Calculated properties

At the r2SCAN+rVV10 level, CdFe2SiP (I4mm) shows a formation energy per atom of 0.0 eV atom⁻¹.

At the r2SCAN level, La4PAsSb2 (P2/m, monoclinic) (uniaxially strained by -1% along [001]) shows a lowest Γ-point phonon frequency excluding acoustic modes (imaginary reported as negative) of 69.18 cm^-1.

According to PBEsol+U, paramontroseite vanadium dioxide ((010) biaxial strain, ε = -2.4%) has a mean density of states in a window of roughly ±0.4 eV centred on EF of 0.387 states/eV per atom, a spin polarization near the Fermi level of 100 % and a largest local magnetic moment (spin contribution) of 1.145 Bohr magnetons.

At the r2SCAN level, palmierite-type Nb2Ba3O8 (R-3m, rhombohedral) shows a lattice parameter along the a axis of 6.062 Å, a c of 21.36 Å, a D_calc of 5.319 g/cm^3, a mean nearest-neighbour (NN) spacing of 2.030 Å and a longest Ba–neighbour distance in the first coordination sphere of 2.783 Å. Experiment gives it a = 6.048, c = 21.289 Å (diffraction).

According to PBEsol, CdNi4Nd (F-43m, cubic) has a net magnetization of 0.4 μ_B/atom.

According to PET-OMAD-S (machine-learned potential), Pb2Ge3C (Cm, monoclinic) (lattice fixed to that of Sn2Ge3C) (remark: without LO-TO splitting) has a highest-frequency Γ mode without LO–TO splitting of 645 cm^-1.

According to PET-OMAD-S (machine-learned potential), fcc calcium (Fm-3m, cubic) has a Voigt–Reuss–Hill shear modulus of 8.32 GPa, a polycrystalline Young's modulus (Hill) of 21.58 GPa, an elastic stiffness constant C11 of 22.20 GPa, an elastic stiffness constant C12 of 15.45 GPa, an elastic stiffness constant C44 of 14.99 GPa and a ν (Hill average) of 0.297. In experiments on it, the shear modulus is 7.9 GPa (α (A1), 298 K), the Young's modulus is 20 GPa (fcc), the C11 is 22.8 GPa (single crystal), the C12 is 16 GPa (single crystal), the C44 is 14 GPa (single crystal) and the Poisson's ratio is 0.31 (348 K).

According to r2SCAN+rVV10, Cu3V (Fm-3m, cubic) has a formation energy per atom of 0.2 eV atom⁻¹.

At the r2SCAN level, Ca2SrO3 (P-3m1, trigonal) shows a lattice parameter along the a axis of 3.474 Å, a c of 8.535 Å, a D_calc of 4.016 g/cm^3, a mean nearest-neighbour (NN) spacing of 2.443 Å, a minimum distance from Ca to its nearest neighbors of 2.426 Å and a longest Ca–neighbour distance in the first coordination sphere of 2.426 Å.

At the SevenNet-0+D3(BJ) (machine-learned potential) level, W4InScCu2O16 (C2, monoclinic) shows a bulk modulus B of 126 GPa.

According to r2SCAN, Au2BaP4 (Immm, orthorhombic) (lattice fixed to that of BaNi2P4) has a mean nearest-neighbour (NN) spacing of 2.305 Å and an average Au-site bond length (4 nearest neighbors) of 2.302 Å.

According to BEEF-vdW, Al3NiIr2Ti3 (P-62m, hexagonal) ((0001) biaxial strain, ε = +1.5%) has a mean density of states in a window of roughly ±0.2 eV centred on EF of 0.452 states/eV per atom, an energy relative to the unstrained structure of 6.216 meV/atom and a mean in-plane stress σ∥ (positive = tensile) of 4.379 GPa.

According to SevenNet-0 (machine-learned potential), Cu3AsSe4 (P-43m, cubic) (external pressure of 0.5 GPa) has a volume per atom of 22 Å³ per atom.

According to LDA, SrAu2Sn (R-3m) has a computed electronic band gap of 0.0 eV.

According to LDA, boron nitride (Fmm2, orthorhombic) (applied [001]–[010] shear of +1.8%) (remark: without LO-TO splitting) has a highest-frequency Γ mode without LO–TO splitting of 1419 cm^-1. In the lab, unstrained BN (hexagonal, AA' stacking, P63/mmc) shows a highest zone-centre phonon of 1366 cm⁻¹ (Raman spectroscopy).

According to PBEsol, SnCuF6 (P-1, triclinic) (uniaxially strained by -1.5% along [010]) has a volume per atom of 13 Å³ per atom. Experimentally, unstrained SnCuF6 (P-1) has a volume of 13.44 Å³/atom (diffraction).

According to MACE-MPA-0+D3(BJ) (machine-learned potential), Zn2CaSeO6 (R3, rhombohedral) has a volume per atom of 11 Å³ per atom.

At the HSE06 level, PbSnGa2Sr3 (Imm2, orthorhombic) shows a volume per atom of 32 Å³ per atom.

At the r2SCAN level, GaAlMg2Li2O6 (C2, monoclinic) shows a volume per atom of 9 Å³ per atom.

At the r2SCAN level, FeCeGe3 (I4mm, tetragonal) (external pressure of 5 GPa) (remark: doubtful: the average over energy may be far from the value at the Fermi level itself, and can even change the other way) shows a mean density of states in a window of roughly ±0.2 eV centred on EF of 0.762 states/eV per atom.

At the MEAM (force field) level, alpha-titanium (uniaxially strained by -1% along [11-20]) (remark: without LO-TO splitting) shows a highest-frequency Γ mode without LO–TO splitting of 257 cm^-1.

At the PBEsol level, yttrium(III) selenide (R-3c, rhombohedral) shows a volume per atom of 28 Å³ per atom.

According to r2SCAN, GaRu2Y3 (P4/mmm, tetragonal) has a computed electronic band gap of 0.0 eV.

At the HSEsol level, LaCu2Pt3 (Cmmm) shows a volume per atom of 17 Å³ per atom.

According to PET-OMAD-S (machine-learned potential), InZnMg (P-62m, hexagonal) has an elastic stiffness constant C44 of 20.72 GPa, a ν (Hill average) of 0.336, a longitudinal acoustic velocity (polycrystalline average) of 3.679 km s⁻¹, a polycrystalline transverse sound velocity of 1.830 km s⁻¹ and a Debye temperature from elastic constants of 226.3 K.

At the PBEsol level, CdCaC2N4 (R-3m, rhombohedral) (1:1 superlattice) (remark: doubtful: two programs disagree under PBEsol) shows a Tr(κL)/3 at 300 K of 5.181 W/m·K, a lattice contribution to the thermal conductivity normal to the c axis at 300 K of 5.450 W/m·K and an average κL at 300 K (isotopically pure) of 5.211 W/m·K.

According to r2SCAN, L12 SnPd3 (Pm-3m, cubic) (under biaxial strain of +3% in the (110) plane, other dimensions fixed) has a mean nearest-neighbour (NN) spacing of 2.829 Å, a minimum distance from Pd to its nearest neighbors of 2.829 Å and a longest Pd–neighbour distance in the first coordination sphere of 2.914 Å.

At the mBEEF level, FeMg3O4 (Pm-3m, cubic) (remark: not the ground state) shows a largest local magnetic moment (spin contribution) of 3.528 Bohr magnetons.

At the SG4 level, Pt2Ir2Sr4C3N (Fmmm, orthorhombic) shows a mean density of states in a window of roughly ±0.4 eV centred on EF of 0.370 states/eV per atom.

According to AM05, ordered Mg0.5Cd0.5O (R3m, rhombohedral) (external pressure of 4 GPa) (remark: doubtful) has an average ε∞ of 4.605 and a mean long-wavelength refractive index of 2.146.

According to PBEsol, GaSc2N3 (P2/m, monoclinic) has a formation energy per atom of -1.4 eV atom⁻¹.

At the PBEsol level, CdKCs2F6 (C2/m, monoclinic) shows a mean density of states in a window of roughly ±0.2 eV centred on EF of 0.923 states/eV per atom.